DFT results

Formula & Symmetry & System & Method & Remark & Result & observed \\
\hline
At3 Y1 & #63 & - & HSE06+D3(BJ) & - & volume 36.7 Å³/atom & - \\
Al4 Bi1 P2 Sb1 & #115 & - & HISS & - & theoretical smallest direct gap 1.250 eV & - \\
La2ScAg & P4mm & - & N12 & - & resistivity times mean free path, ρλ (in the basal plane) 11.84 10⁻¹⁶ Ω m²; resistivity times mean free path, ρλ (along c) 14.07 10⁻¹⁶ Ω m² & - \\
antifluorite Mg2Ge & - & - & HSE06 hybrid DFT & - & formation energy -0.32 eV/atom & formation enthalpy = -103 kJ/mol (least negative of the published measurements) \\
Ag2 As2 Br1 H6 I1 & #6 & - & DFT (PBEsol) & - & volume 18.0 Å³/atom & - \\
ZnScAsSe & R3m & - & MVS & - & hole mass (harmonic mean over directions) 1.606 m_e & - \\
alpha-MgSO4 & - & under 5 GPa & mBJ & - & theoretical band gap 8.75 eV & - \\
Al2 Cu1 Ni4 Zn1 & #65 & - & HSE06 hybrid DFT & - & formation energy -0.44 eV/atom & - \\
As1 Ga1 Se4 & #112 & - & rVV10 & without LO-TO splitting & highest zone-center phonon 284 cm-1 & - \\
Au1 Ca2 Co3 & #166 & (10-10) biaxial strain, ε = -2% & PBEsol+SOC & - & density of states within about 0.2 eV of the Fermi level 0.842 states/eV per atom; largest spin moment on one atom 1.419 μB; largest orbital moment on one atom, in size 0.096 μB & - \\
Zn5S2Te3 & I-4m2 & - & HSE06 hybrid DFT & - & theoretical band gap 2.16 eV & - \\
MgAg2GeS4 & P-42m & - & r2SCAN meta-GGA & without LO-TO splitting & highest zone-center phonon 362 cm-1 & - \\
Ag5 F8 La1 & #119 & - & DFT (PBEsol) & - & lowest optical phonon at the zone centre (negative if imaginary) 22.90 cm⁻¹ & - \\
Cs2CuAgPo2 & P-4m2 & - & PBEsol0 & - & theoretical band gap 1.53 eV & - \\
ordered Cs0.5K0.5HS & #6 & (100) biaxial strain, ε = -1% & r²SCAN+SOC & - & volume 27.5 Å³/atom & - \\
Ge2 La1 & #141 & in the LaSi2 lattice & DFT (PBEsol) & - & resistivity at 300 K 33.7 μΩ cm & unstrained Ge2 La1 (phase not stated): resistivity = 87 μΩ cm (298 K) \\